DFT results

Within optB88-vdW, Zr2TaGe2 [P4/mbm] is found to have a volume per atom of 18.7 Å³ per atom.
IrSbP [P21/c] was studied in DFT-r2SCAN, where its volume per atom equals 18.7 Å³ per atom.
Within DFT-HSE06, monoclinic Y3PSbAs [C2/m] is found to have a volume per atom of 25.6 Å³ per atom.
Within DFT-r2SCAN, orthorhombic PbSnGe5Se5Te2 [Imm2] is found to have a volume per atom of 26.6 Å³ per atom.
Within PET-OMat-S (machine-learned potential), hexagonal Fe3Cr3GeAs2 [P-62m] is found to have a volume per atom of 13.1 Å³ per atom.
Within DFT-r2SCAN, triclinic Sc3Lu5C6 [P1] is found to have a volume per atom of 14.8 Å³ per atom.
monoclinic Ga4In3P2As5 [Cm] was studied in r²SCAN+D3(BJ)-ATM, where its volume per atom equals 24.1 Å³ per atom.
rhombohedral BiInCs2I6 [R3] was studied in MACE-MPA-0 (machine-learned potential) (remark: doubtful), where its volume per atom equals 52.0 Å³ per atom.
Within MACE-MPA-0 (machine-learned potential), HfAu8 [I4/mmm] is found to have a volume per atom of 18.3 Å³ per atom.
orthorhombic Y4S3O4 [Amm2] was studied in DFT-PBEsol, where its volume per atom equals 16.4 Å³ per atom.
Within PET-OMat-S+D3(BJ) (machine-learned potential), monoclinic Ga3Al2N3As2 [C2] is found to have a volume per atom of 14.7 Å³ per atom.
monoclinic TiZrHfN2 [Cm] was studied in PET-MAD-S 1.6 (machine-learned potential), where its volume per atom equals 13.3 Å³ per atom.
cubic PbSn3Mo12 [Fm-3] was studied in PET-OMat-S (machine-learned potential), where its volume per atom equals 16.8 Å³ per atom.
ScHfTaO6 [P42nm] was studied in r²SCAN+D3(BJ)-ATM, where its volume per atom equals 12.0 Å³ per atom.
Within PET-OMat-S (machine-learned potential), orthorhombic AlGaS3 [Pnma] is found to have a volume per atom of 21.5 Å³ per atom.
Within DFT-PBEsol, monoclinic Sn2Ge2SSe3 [Cm] is found to have a volume per atom of 23.4 Å³ per atom.
Within PET-OMat-S+D3(BJ) (machine-learned potential), monoclinic Bi3Au4Na2Rb6Sb [Cm] is found to have a volume per atom of 34.6 Å³ per atom.
monoclinic CdBa2B2O6 [C2/m] was studied in r²SCAN+D3(BJ)+SOC, where its volume per atom equals 13.5 Å³ per atom.
tetragonal RhFeBaAs2 [I-4m2] was studied in DFT-r2SCAN, where its volume per atom equals 20.6 Å³ per atom.
rhombohedral Al4PtCo3 [R3] was studied in DFT-r2SCAN, where its volume per atom equals 12.7 Å³ per atom.
Within MEAM (force field), tetragonal Ni2CoMn [I4/mmm] is found to have a volume per atom of 11.3 Å³ per atom.
Within DFT-r2SCAN, cubic PtCo3Hf12 [Fm-3] is found to have a volume per atom of 18.7 Å³ per atom.
monoclinic HgK2Te2 [C2/m] was studied in DFT-PBEsol, where its volume per atom equals 42.4 Å³ per atom.
Within DFT-r2SCAN, MgPt4Pd4 [I4/mmm] is found to have a volume per atom of 15.1 Å³ per atom.
Within MACE-MPA-0 (machine-learned potential), tetragonal Rh2NdGe2 [I4/mmm] is found to have a volume per atom of 18.4 Å³ per atom. Experimentally, it has a volume of 17.87 Å³/atom (diffraction).
monoclinic Ga4TeSeS2 [Cm] was studied in DFT (LDA), where its volume per atom equals 23.4 Å³ per atom.
tetragonal Fe2CaSi2 [I4/mmm] was studied in MACE-MPA-0 (machine-learned potential), where its volume per atom equals 15.3 Å³ per atom.
Mg3ZnAl [C2/m] was studied in DFT-PBEsol, where its volume per atom equals 19.8 Å³ per atom.
Within PBEsol+SOC, orthorhombic AlLa2Si [Amm2] is found to have a volume per atom of 26.3 Å³ per atom.
Within MACE-MPA-0 (machine-learned potential), PrAlGe [I41md] is found to have a volume per atom of 22.8 Å³ per atom. Experimentally, it has a volume of 22.07 Å³/atom (diffraction).
Within DFT-HSE06, monoclinic PtNb2 [C2/m] is found to have a volume per atom of 16.7 Å³ per atom.
orthorhombic Mo3B4 [Immm] was studied in DFT-PBEsol, where its volume per atom equals 9.5 Å³ per atom.